crystal & symmetry & system & theory & remark & E_form [eV atom⁻¹] & measured \\
\hline
InGa4As4P & I-4, tetragonal & - & PET-OMat-S+D3(BJ) (machine-learned potential) & - & -0.28 & - \\
GdScSi2 & Amm2, orthorhombic & - & DFT-r2SCAN & doubtful: it includes the strain energy of another functional's geometry & -0.82 & - \\
SnGe2S6 & C2, monoclinic & - & DFT-r2SCAN & - & -0.34 & - \\
CaH2O2 & P-3m1, trigonal & - & MACE-MPA-0+D3(BJ) (machine-learned potential) & - & -2.11 & formation enthalpy = -986.09 kJ/mol (single crystal, 298.15 K, solution calorimetry) \\
Rb3NaH4 & Pm-3m, cubic & - & DFT-PBE & - & -0.11 & - \\
WGeSi & C2/m & - & DFT-PBE & - & -0.12 & - \\
NbMoS4 & Cm, monoclinic & sheet, thickness 1 layer & DFT-PBE & doubtful: it includes the strain energy of another functional's geometry & -0.98 & - \\
Al4P3As & Pm, monoclinic & - & DFT-PBEsol & - & -0.53 & - \\
InGa3Al4 & Pm, monoclinic & - & DFT-r2SCAN & - & 0.14 & - \\
spinel MgGa2O4 & - & - & DFT-PBEsol & doubtful: it includes the strain energy of another functional's geometry & -2.25 & - \\
CdHgTe2 & R3m, rhombohedral & - & PET-MAD-S 1.6+D3(BJ) (machine-learned potential) & - & -0.37 & - \\
wurtzite MgTe & P63mc, hexagonal & - & DFT-r2SCAN & doubtful: it includes the strain energy of another functional's geometry & -1.06 & formation enthalpy = -208 kJ/mol, or -1.08 eV/atom (powder, tabulated experimental enthalpy) \\